Formula	Space group	Case	Theory	Volume [Å³ per atom]	experiment
WSe3 (tungsten triselenide)	P6/mmm, No. 191	-	DFT-PBEsol	31.8	-
TiSiO4	Cmmm	+2% biaxial strain in the (001) plane	DFT-r2SCAN	9.4	-
alpha-aluminum fluoride	-	-	DFT-PBEsol	11.2	volume 10.92 Å³/atom (diffraction)
Mg4GeSnO8	P2/m, No. 10	-	MACE-MPA-0+D3(BJ) (machine-learned potential)	10.6	-
NiAuLi4O5	Cmcm, No. 63	-	PBE+U	10.4	-
zinc-blende ZnSe	F-43m	+2% biaxial strain in the (001) plane	RPBE+D3	23.1	unstrained ZnSe (F-43m): volume 22.76 Å³/atom (diffraction)
Ni2H	R-3m, No. 166	-	DFT-PBE	7.9	-
MoWO6	P4cc, No. 103	-	PET-MAD-S 1.6 (machine-learned potential)	13.7	-
Y2NiGa8	P4/mmm	-	DFT-PBE	18.4	-
27R-silicon carbide	-	+1% strain applied along the [1-100] axis	DFT-PBEsol	10.4	unstrained SiC (27-layer polytype, R3m): volume 10.34 Å³/atom (diffraction)
Ti7ZrN4	Amm2, No. 38	-2% strain applied along the [001] axis	PET-MAD-S 1.6 (machine-learned potential)	12.6	-
B6N3AsP2	Cm	+2% biaxial strain in the (001) plane	DFT-PBEsol	9.2	-
TiCrCN	Cm, No. 8	(001)-plane biaxial strain: +2.4%	DFT-PBEsol	9.3	-
Co4CdCaO8	F-43m, No. 216	-	MACE-MPA-0 (machine-learned potential)	11.2	-
SnGeO4	Pnc2	-	PET-MAD-S 1.6+D3(BJ) (machine-learned potential)	10.4	-
WIrO5	Amm2, No. 38	-	CHGNet 0.3.0 (machine-learned potential)	13.7	-